Benchmark for Ba3Y4O9 (R3)

Lattice constant a. Calculations give 6.077 Å with DFT-HSE06, 6.046 Å with DFT-PBEsol and 6.096 Å with DFT-r2SCAN. Measurements give 6.11 Å (293 K, X-ray and neutron powder diffraction).

Lattice constant c. Calculations give 25.44 Å with DFT-r2SCAN, 25.28 Å with DFT-PBEsol and 25.4 Å with DFT-HSE06. In the lab it is 25.187 Å (293 K, X-ray and neutron powder diffraction).

Band gap. Calculations give 5.95 eV with DD-r2SCANH+SOC, 5.99 eV with DSH, 3.39 eV with DFT (LDA), 3.36 eV with GAM, 3.43 eV with DFT-PBEsol, 5.12 eV with DFT-HSE06, 3.70 eV with DFT-PBE, 6.41 eV with DD-RSH-CAM, 6.42 eV with DD-RSH-CAM with spin-orbit coupling, 4.82 eV with HLE17, 4.24 eV with DFT-r2SCAN, 3.88 eV with r2SCAN+D3(BJ), 5.45 eV with TASK and 4.80 eV with GW (G0W0 from r2SCAN). Experiment gives 5.59 eV (powder, diffuse reflectance).